| Compound | Space group | Case | Theory | Remark | Result | expt. |
|---|---|---|---|---|---|---|
| SrPtCu4 | P-6m2, no. 187 | - | GAM | - | formation energy -0.1 eV/atom | - |
| C8H28F6N2O4V2 | P-1, no. 2 | - | rVV10 | without LO-TO splitting | highest zone-center phonon frequency 3211 cm-1 | - |
| beta-FeB | Pnma, no. 62 | - | PET-OMat-S (machine-learned potential) | - | volume 8 Å³/atom | volume = 8.23 Å³/atom (300 K, diffraction) |
| trigonal FeGa2S4 | - | no spin | rev-vdW-DF2 | - | lattice constant a 3.574 Å; lattice constant c 11.84 Å; density 4.102 g/cm³; mean distance to the nearest neighbour 2.280 Å | FeGa2S4 (P-3m1): a = 3.654, c = 12.056 Å (diffraction) |
| Al2BAs3 | Imm2 | +2.25% shear strain between [001] and [100] | TASK | - | calculated band gap 1.4 eV | - |
| NiPtIr12 | P-1 | on the lattice of NiPtCu12 | PBEsol | - | calculated band gap 0.0 eV | - |
| TiMoS2Te2 | P-6m2, no. 187 | - | r2SCAN+rVV10 | - | elastic constant C44 11.05 GPa; Poisson's ratio (Hill average) 0.268 | - |
| Co4Ga3Ge | R-3m, no. 166 | - | MACE-MPA-0 (machine-learned potential) | - | bulk modulus 180 GPa | - |
| Zn3SiSe2F6 | P-3m1, no. 164 | - | HSE06+D3 | - | calculated smallest direct gap 4.290 eV | - |
| Zr3NbMg2C2 | P-6m2, no. 187 | - | PBEsol | - | volume 18 Å³/atom | - |
| Ga4Bi3N | Pm-3m, no. 221 | - | PBEsol | - | volume 23 Å³/atom | - |
| LaYAl2O6 | Imm2, no. 44 | - | WC | - | calculated band gap 4.0 eV | - |